First-principles data

Q: What does DFT-HSE06 give for SrCaO2 (space group R-3m)?
A: The calculated smallest direct gap is 5.199 eV and the mh* (harmonic average over directions) is 0.844 mₑ.

Task: estimate the CAM-B3LYP result for wurtzite-stannite Cu2CdGeS4 (space group Pmn21, #31) (+0.5% biaxial strain in the (010) plane).
Answer: calculated smallest direct gap 4.543 eV
Experimentally, unstrained Cu2CdGeS4 (wurtz-stannite, Pmn21) has a band gap of 2.0 eV (300 K, average or recommended value).

Q: What does revTPSS give for Cu2GaAlO4 (space group P-3m1, #164) (+1.6% biaxial strain in the (0001) plane, other dimensions held)?
A: The calculated smallest direct gap is 1.970 eV.

Task: estimate the LAK result for C5H5NO3S (space group P21/c, #14) (at 1.5 GPa).
Answer: calculated smallest direct gap 3.260 eV

Task: estimate the DFT-r2SCAN result for W2CrSe4Te2 (space group P3m1, #156) (at 4 GPa).
Answer: calculated smallest direct gap 0.780 eV

Q: What does MS1 give for NaScTe2 (space group R-3m)?
A: The calculated smallest direct gap is 1.716 eV.

Q: What does DD-r2SCANH give for C18H8N4O2 (space group C2/m) (at 0.5 GPa)?
A: The calculated smallest direct gap is 3.845 eV.

Task: estimate the r2SCAN+rVV10 result for In2Al6Sb5As3 (space group P3m1) (-1.5% biaxial strain in the (0001) plane) (remark: doubtful: the gap is so narrow that the bands may be crossed or inverted).
Answer: calculated smallest direct gap 0.113 eV

Q: What does evGW0@PBEsol give for Ga3Al4P6As (space group R3m, #160) (+1.2% biaxial strain in the (0001) plane)?
A: The calculated smallest direct gap is 2.387 eV.

Q: What does B3PW91 give for BaAl2O4 (space group P6322)?
A: The calculated smallest direct gap is 6.132 eV.
In experiments on BaAl2O4 (P63), the band gap is 5.8 eV (approximate).

Task: estimate the HSE06+D3 result for SiH8 (space group I-4m2, #119) (at 1 GPa).
Answer: calculated smallest direct gap 8.486 eV and mh* (harmonic average over directions) 2.363 mₑ

Task: estimate the HSE06+D3(BJ) result for C4H20Cl6Ir2O6 (space group P-1, #2) (-1.6% biaxial strain in the (001) plane).
Answer: calculated smallest direct gap 3.783 eV

Q: What does HSE06+D3(BJ) give for C6H3F3 (space group C2/c, #15) (at 1.5 GPa)?
A: The calculated smallest direct gap is 5.597 eV.

Q: What does HSE12s give for LaHfNbO6 (space group P312, #149)?
A: The calculated smallest direct gap is 5.655 eV.

Task: estimate the DFT-PBEsol result for La2Bi4O9 (space group C2, #5).
Answer: calculated smallest direct gap 1.627 eV

Q: What does DFT-PBEsol give for 2H-CuGaO2 (+2% uniaxial strain along [0001])?
A: The calculated smallest direct gap is 1.502 eV.
As measured, unstrained CuGaO2 (Pna21) has a band gap of 1.47 eV (powder, diffuse reflectance absorption edge).

Task: estimate the mBEEF result for Ba2YInAg2S2Se4 (space group C2/m) (+1.5% uniaxial strain along [100]).
Answer: calculated smallest direct gap 1.077 eV

Task: estimate the HSE06+D3 result for CO2 (space group Pbcn) (at 1.5 GPa).
Answer: calculated smallest direct gap 8.448 eV

Task: estimate the DFT-r2SCAN result for Zn2Ge3O8 (space group C2/m, #12).
Answer: calculated smallest direct gap 2.870 eV

Task: estimate the HSE06+D3(BJ) result for C18H4Cl4As4S4 (space group P-1, #2).
Answer: calculated smallest direct gap 1.607 eV

Q: What does GW (G0W0 from r2SCAN) give for HfTi7O16 (space group P1, #1) (-1% uniaxial strain along [001])?
A: The calculated smallest direct gap is 3.864 eV.

Task: estimate the DFT-HSE06 result for YAu2Cu3O6 (space group C2/m).
Answer: calculated smallest direct gap 1.550 eV

Q: What does DFT-HSE06 give for K4HF3 (space group Pm-3m, #221)?
A: The calculated smallest direct gap is 6.164 eV.

Q: What does MGGAC give for Sc3InGaN5 (space group Imm2, #44) (-1.5% biaxial strain in the (001) plane)?
A: The calculated smallest direct gap is 1.683 eV.